First-principles data

Zn₂Si₁₅P₂S (P4̄m2, No. 115) by hybrid DFT (HSE06) => average volume per atom 19.9 Å3/atom
cubic ZnS by r2SCAN+rVV10 => bulk modulus B_0 81 GPa [measured: bulk modulus 75 GPa (zincblende)]
cubic BAs (F4̄3m, No. 216) by hybrid DFT (HSE06) => magnetic moment per atom 0.00 μB/atom
GeSeS (Cc, No. 9) by DFT (r2SCAN) => E_form -0.35 eV/atom
InSbTe (Pnma, No. 62), temperature: 600, bands: hse06, carriers: electrons, doping: 19 by AMSET (r2SCAN's bands fitted to HSE06's, with spin-orbit coupling) => fraction of electron scattering due to polar phonons in the pure crystal at 600 K 82 %, polar optical phonon scattering rate of electrons in the pure crystal at 600 K 45.3 per ps, AMSET n-type conductivity at 600 K for n = 10¹⁹ cm⁻³ 170 S/cm, AMSET thermopower at n = 10¹⁹ cm⁻³ and T = 600 K -371 uV/K
Ti5Ta3N9 (P1) by DFT (r2SCAN) => average volume per atom 10.2 Å3/atom
Mn₃Co₈Si₅ (Pm3̄m, No. 221) by DFT (r2SCAN) => ρ_calc 7.47 g/cc, energy relative to competing phases 5 meV per atom, cohesive energy 4.89 eV/atom, electronic density of states at the Fermi level N(E_F) 0.19 per eV per atom
CuNbO₃ (C2/m, No. 12) by r2SCAN+U => shear modulus of elasticity 25 GPa, Young's modulus 65 GPa
Na₃Li₃Fe₃P₄O₁₆ (I2₁3, No. 199) by a learned potential, harmonic, on a structure that the potential relaxed and DFT didn't => wavenumber of the lowest-lying q = 0 optical phonon computed with an ML potential (negative for an unstable mode) 67 1/cm, ω_max(Γ) (MLIP, no LO-TO splitting) 1156 1/cm, lowest cell-doubling zone-boundary phonon frequency (MLIP, imaginary modes shown as negative) 51 1/cm, largest imaginary phonon frequency from a machine-learning potential (given as negative, 0 if none) 0 1/cm, highest phonon frequency from a machine-learned interatomic potential 1156 1/cm, mean phonon frequency ⟨ω⟩ (MLIP) 439 1/cm
HgGeSe₃ (P222₁, No. 17), (210) facet by r2SCAN+rVV10 (remark: perhaps lowered by a distortion) => surface energy γ 0.44 J/m2
TiSn₂O₄ (P4₂/mbc, No. 135) by hybrid DFT (HSE06) => average volume per atom 15.4 Å3/atom
NaDy₂TaO₆ (R3, No. 146) by r2SCAN+rVV10 (remark: 4f moments left out) => magnetic moment per atom 0.00 μB/atom
Cu3SeS2 (Cmc21) by DFT (r2SCAN) => magnetic moment per atom 0.00 μB/atom
ZrNiSn half-Heusler, temperature: 300 by hybrid DFT (HSE06) => κ_ph at 300 K along the most thermally conductive direction, from the BTE at the HSE06 level 18.15 W/m-K, Tr(κ_L)/3 of the isotope-pure crystal at 300 K from the phonon Boltzmann equation with HSE06 20.32 W/m-K, four-phonon scattering fraction for heat-carrying phonons at 300 K (BTE, HSE06) 4.0 %, phonon mean-free-path at a normalised accumulated thermal conductivity of 0.5 at 300 K (Peierls–Boltzmann equation, HSE06) 50.2 nm, phonon thermal conductivity along a at 300 K from the BTE with HSE06 force constants 18.15 W/m-K, κ_L along b at 300 K (BTE, HSE06) 18.15 W/m-K [measured: thermal conductivity 11.14 W/(m K) (half-Heusler, 298 K)]
Li2TiS3 (R-3) by hybrid DFT (HSE06) => high-frequency relative permittivity 8.18, lowest optical phonon frequency ω_opt(Γ) 115 1/cm, highest optical phonon frequency for q → 0 including the nonanalytic term 447 1/cm, static birefringence 3.00, wavenumber of the lowest infrared-active vibration 124 1/cm
vacancy-ordered double perovskite Rb₂TiCl₆ by r2SCAN+rVV10 => average volume per atom 26.5 Å3/atom [measured: volume 27.13 Å³/atom (diffraction)]
LaBiTe (P4/nmm, No. 129) by r2SCAN+rVV10 => ρ_calc 8.07 g/cc, energy relative to competing phases -90 meV per atom, cohesive energy 4.50 eV/atom, electronic density of states at the Fermi level N(E_F) 0.14 per eV per atom
ZrWO5 (P4/n) by r2SCAN+U, of the electrons alone, at long wavelengths => birefringence 0.220, refractive index n 2.136
Sr3Al2O6 (R3c), (11-20) surface by DFT (r2SCAN) (remark: perhaps lowered by a distortion) => surface energy γ 1.58 J/m2
ZnAl2B6 (R-3m), no spin by r2SCAN+rVV10 => ρ_calc 3.82 g/cc, cohesive energy 5.20 eV/atom, electronic density of states at the Fermi level N(E_F) 0.086 per eV per atom
(H₃O)NO₃ (Pna2₁, No. 33) by r2SCAN+rVV10 => magnetic moment per atom 0.00 μB/atom
Hf₅FeOs₂O (P4/mmm, No. 123) by DFT (r2SCAN) => average volume per atom 16.0 Å3/atom
KAlSnSb2 (P3m1), temperature: 300, bands: hse06, carriers: electrons, doping: 19 by strained cells' stresses (r2SCAN+rVV10) => AMSET input longitudinal modulus 59 GPa
Zr₃C₂N (P3̄m1, No. 164) by DFT (r2SCAN) => bulk resistivity at room temperature 12.2 μΩ-cm
VBO4 (P3121), element: V by r2SCAN+U, harmonic => softest zone-centre optic mode frequency (r²SCAN+U, negative when imaginary) 54 1/cm, ω_max(Γ) (r2SCAN+U, no LO-TO splitting) 1116 1/cm, lowest phonon frequency at cell-doubling wave vectors (r2SCAN+U, negative if imaginary) 46 1/cm, imaginary soft-mode frequency from r2SCAN with a Hubbard U correction (most negative value, 0 if none) 0 1/cm, maximum phonon frequency ω_max calculated with r²SCAN+U 1131 1/cm, r²SCAN+U mean phonon frequency ⟨ω⟩ 532 1/cm
PdV₂S₆ (C2/m, No. 12), spin-orbit: if heavy by anisotropic Eliashberg theory in r2SCAN => anisotropic Eliashberg T_c (r2SCAN, with any spin-orbit correction) 0.0 K
half-Heusler TaIrGe, (110) facet by DFT (r2SCAN) => work function φ 4.46 eV
EuPdIn₂ (Cmcm, No. 63) by DFT (r2SCAN) => shear modulus of elasticity 28 GPa, Young's modulus 72 GPa
CaGd₂ThAs₄ (P2/m, No. 10) by r2SCAN+rVV10 => bulk modulus B_0 77 GPa
NbMoN₂ (P6̄m2, No. 187) by DFT (r2SCAN) => ρ_calc 8.61 g/cc, energy relative to competing phases 102 meV per atom, cohesive energy 6.25 eV/atom, electronic density of states at the Fermi level N(E_F) 0.46 per eV per atom
InGa₃ (Pm3̄m, No. 221) by r2SCAN+rVV10 => ρ_calc 6.81 g/cc, energy relative to competing phases 131 meV per atom, cohesive energy 2.80 eV/atom, electronic density of states at the Fermi level N(E_F) 0.38 per eV per atom
MnCl₂ (Fd3̄m, No. 227) by r2SCAN+U+rVV10 => E_form -1.63 eV/atom [measured: MnCl2 (R-3m): formation enthalpy -482 kJ/mol (298 K)]